Simulation summary

PaCu2In [Fm-3m] by r²SCAN => net magnetization 0.00 μB per atom
Cs3GeTe3 [C2/c, No. 15], (11-1) surface plane by r²SCAN => ionization potential 3.47 eV
Co7Ir [P-6m2, No. 187] by r²SCAN => volume 11.2 Å3/atom
wurtzite-stannite Cu2ZnGeS4 [Pmn21] by AMSET without the carriers' screening of phonons (r²SCAN's bands fitted to HSE06's, with spin-orbit coupling) => μ_h (AMSET, 300 K) 68 cm²/Vs, p-type Seebeck coefficient S (10¹⁹ cm⁻³, 300 K, AMSET) 283 μV/K, μ_h (AMSET, 300 K, second-best axis) 32 cm²/Vs, 1/τ_POP (holes, pure crystal, 300 K) 31.0 per ps, ratio of POP to total scattering rate for holes in the pristine crystal at T = 300 K 95 %, p-type conductivity at p = 10¹⁹ cm⁻³ and 300 K (AMSET) 47 S/cm
SrCdBi2 [I4/mmm, No. 139] by Meep, on r²SCAN+rVV10 => photomask dense-line image contrast 93.3 %, mask's best-focus shift between two pitches 15.7 nm
Cu5In [P-62m, No. 189] by r²SCAN => net magnetization 0.00 μB per atom
Ga2Te5 [I4/m] by r²SCAN+rVV10 => net magnetization 0.00 μB per atom
KCu2Se2 [I4/mmm] by r²SCAN => ρ(300 K) 46.4 μΩ·cm
Cd3BeTe4 [I-42m, No. 121], (103) surface plane by r²SCAN+rVV10 => specific surface energy 0.55 J/m2
MgNi3B [Pm-3m, No. 221] by GGA-PBEsol => rigidity modulus 50 GPa, Young's modulus of elasticity 137 GPa
CuTaO3 [C2/m, No. 12] by HSE => calculated direct band gap 2.93 eV, bandgap calculated with spin–orbit coupling (SOC) 2.85 eV [measured: CuTaO3 (R-3c): band gap 2.23 eV (powder, diffuse reflectance)]
Ni4InSb [P-6m2, No. 187], spin-orbit: if heavy by the Boltzmann equation for a metal (on r²SCAN's electron-phonon coupling, with PBEsol's spin-orbit correction) => resistivity due to electron-phonon scattering at 300 K 22.95 μΩ·cm, phonon-limited resistivity at 300 K along the most conductive direction (r2SCAN, with any spin-orbit correction) 18.97 μΩ·cm, maximum-to-minimum directional resistivity ratio from r2SCAN with any spin-orbit coupling correction 2.09, electronic mean free path ℓ at T = 300 K from r²SCAN, with any spin–orbit coupling correction included 4.7 nm, electron transport relaxation time τ_tr at 300 K (Drude model, r2SCAN, incl. any SOC correction) 9.9 fs, r2SCAN resistivity of a square wire of width 8 nm at 300 K, including any spin-orbit correction 26.9 μΩ·cm
Tl2TiO3 [Pnma, No. 62], (001) surface plane by r²SCAN (remark: perhaps lowered by a distortion) => specific surface energy 0.26 J/m2
La3AsS2 [Immm, No. 71] by r²SCAN => ΔE_f -2.25 eV/atom
orthorhombic Bi2SiO5 [Cmc21, No. 36] by r²SCAN (remark: without LO-TO splitting) => highest optical phonon frequency at Γ 1032 cm⁻¹
orthorhombic CrVO4 [Cmcm] by HSE (remark: without scattering by spins) => κ_lat (a axis, 300 K, HSE06 BTE) 29.96 W/m·K, lattice thermal conductivity along the b axis at 300 K from the Boltzmann transport equation with HSE06 26.73 W/m·K, c-axis lattice thermal conductivity at 300 K from the Boltzmann transport equation with HSE06 28.37 W/m·K, mean lattice contribution to the thermal conductivity at 300 K with all elements monoisotopic (Boltzmann equation, HSE06) 28.50 W/m·K, κ_L along the highest-κ_L direction (BTE, HSE06, 300 K) 29.96 W/m·K